rhombohedral indium chromium vanadium telluride (InCr3VTe8) (space group R3m), neutral vacancy on the Te sublattice (next to 3 Cr and 1 In), 26-atom supercell, referenced to the pure elements
functional: vdW-DF2
remark: doubtful: it includes the strain energy of another functional's geometry
E_f: 0.52 eV

monoclinic cobalt platinum silicide (CoPtSi2) (space group P21)
functional: r2SCAN
cell parameter a: 4.523 Å
b: 4.640 Å
length of lattice vector c: 4.774 Å
crystal density: 10.29 g/cc
mean nearest-neighbour distance: 2.340 Å
β angle of the conventional unit cell: 91.31 degrees

tetragonal intermetallic Fe2NiGa (100) surface (space group I4/mmm), d_slab = 3.5 Å
functional: LDA
density of electronic states g(E) within roughly 0.2 eV on either side of the Fermi level: 1.028 states/eV per atom
spin polarization near the Fermi level: -54.43 %
maximum atom-resolved spin moment: 2.492 μ_B

orthorhombic InGaSSe (100) surface (space group Pmn21), d_slab = 11.7 Å
functional: PBEsol+D3
electron affinity χ: 4.40 eV

scheelite-type BaMoO4 (space group I41/a)
functional: PBE0
theoretical maximum bandgap in the neighbourhood of the Fermi energy: 6.346 eV
theoretical HOMO-LUMO gap: 6.346 eV
observed: optical gap 4.47 eV (scheelite, powder, ball-milled 30 min at 850 rpm, crystallite size 27 nm, UV-Vis absorption)

Fe4PdPtB4 (space group P4/m)
functional: HSE06
E_form: -0.11 eV/atom

orthorhombic CdZnSSe (space group Pmn21)
functional: PBEsol+D3
theoretical bandgap: 1.24 eV
observed: Cd0.5Zn0.5S0.5Se0.5 (wurtzite, P63mc): band gap 2.45 eV (film, 300 K, optical transmission)

Hf3TaS7Se (space group P3m1), neutral Hf vacancy (site 3 of 3), 36-atom cell
functional: r²SCAN+D3(BJ)
average outward movement of the atoms coordinating the defect site: 0.377 Å
maximum change in position of a host atom: 0.834 Å

trigonal intermetallic Ru2Co (0001) surface (space group P-3m1), d_slab = 6.3 Å
functional: PBEsol+SOC
net magnetization: 0.24 μB/atom

Ra2ScPtO6 (space group Fm-3m), Cl substituting for O, 1 in 24
functional: HSE12s
remark: doubtful: the cell isn't fully relaxed
density of electronic states g(E) within roughly 0.4 eV on either side of the Fermi level: 0.363 states/eV per atom

monoclinic Pb3S2Te (space group C2/c)
functional: LAK
hole effective mass (harmonic mean over directions): 0.168 m₀

monoclinic Ag2ZnSiO4 (space group Pc), Ru substituting for Ag (site 2 of 2), doped with 12.5% ruthenium
functional: r2SCAN
theoretical maximum bandgap in the neighbourhood of the Fermi energy: 0.274 eV
theoretical HOMO-LUMO gap: 0.000 eV

tetragonal intermetallic MgRh2Ni (100) surface (space group I-4m2), d_slab = 5.6 Å
functional: r2SCAN
theoretical bandgap: 0.00 eV

orthorhombic lead tin telluride (PbSnTe2) (space group Amm2)
functional: r²SCAN+rVV10
theoretical lowest direct bandgap: 0.960 eV

TiTaAlC (space group P-6m2), S substituting for C, 1 in 8
functional: rMS-RPBEl
remark: doubtful: it includes the strain energy of another functional's geometry
substitution energy E_sub: 1.59 eV

L12 Ni3Ge (space group Pm-3m), Be substituting for Ni, on 1 of 24 sublattice sites
functional: r2SCAN
density of electronic states g(E) within roughly 0.4 eV on either side of the Fermi level: 0.491 states/eV per atom